DFT results

According to r2SCAN+SOC, ZrTi2C3 (Immm) has a D(E) averaged from about 0.2 eV below to about 0.2 eV above EF of 0.134 states/eV per atom.
At the SevenNet-0 (machine-learned potential) level, Au2LiNaF8 (C2/m) (remark: without LO-TO splitting) shows a highest-frequency Γ mode without LO–TO splitting of 557 1/cm.
In experiments on TaAl (phase not stated), the resistivity is 27 μΩ cm. According to DFT-PBEsol, TaAl (P63/mmc) has a basal-plane resistivity due to electron-phonon scattering at room temperature of 11.71 μΩ-cm, a phonon-limited resistivity along the c axis at room temperature of 29.21 μΩ-cm, a λe-ph of 0.418 and an electron mean free path (EMFP) at room temperature of 8.761 nm.
At the DFT-PBEsol level, LuWF6 (Fm-3m) shows a D(E) averaged from about 0.2 eV below to about 0.2 eV above EF of 1.629 states/eV per atom, a VRH shear modulus G of 25.23 GPa, a polycrystalline Young's modulus (Hill) of 69.70 GPa, a single-crystal elastic constant C11 of 260.6 GPa, a single-crystal elastic constant C12 of 16.25 GPa and a single-crystal elastic constant C44 of 0.71 GPa.
In the lab, VBiO4 (phase not stated) shows a refractive index of 2.45 (single crystal, at 670 nm, mean refractive index). According to G0W0+BSE, tetragonal scheelite VBiO4 has a lowest direct exciton binding energy of 0.311 eV, an energy of the lowest optically active exciton of 3.172 eV and a refractive index at 589 nm including excitonic effects of 2.695.
When VS (phase not stated) is measured, the density is 4.89 g/cm³ (specific gravity). At the DFT (r2SCAN) level, VS (P-6m2) shows a ρ_calc of 5.240 g/cm^3, an avg. NN distance rNN of 2.378 Å, an a-axis length of 3.144 Å, a lattice parameter c of 3.073 Å and a mean distance d_avg of the 6 nearest atoms from the V site of 2.378 Å.
At the DFT-PBEsol level, Cu2InGaO4 (Pmma) shows a me* of 0.47 mₑ.
According to DFT-PBEsol, Pb2TeCl2 (P-3m1) has a mh* (harmonic average over directions) of 0.590 mₑ, a VRH shear modulus G of 12.70 GPa, a polycrystalline Young's modulus (Hill) of 34.13 GPa, a single-crystal elastic constant C11 of 58.41 GPa and a single-crystal elastic constant C12 of 31.55 GPa.
According to DFT (LDA), Pt2CuAl (P4/mmm) has a volume per atom of 13.3 Å³ per atom.
As measured, TlI (Pm-3m) has a volume of 36.99 Å³/atom (diffraction). At the DFT (LDA) level, TlI (P21/m) shows a volume per atom of 35.6 Å³ per atom.
According to HISS, BaSb2O6 (Pbam) has a polycrystalline shear wave velocity of 3.679 km s⁻¹ and a Debye temperature ΘD from the average sound velocity of 513.0 K.
According to r2SCAN+D4, AlAgS2 (Pna2_1) (at 2 GPa) has an ε(0) of 7.4.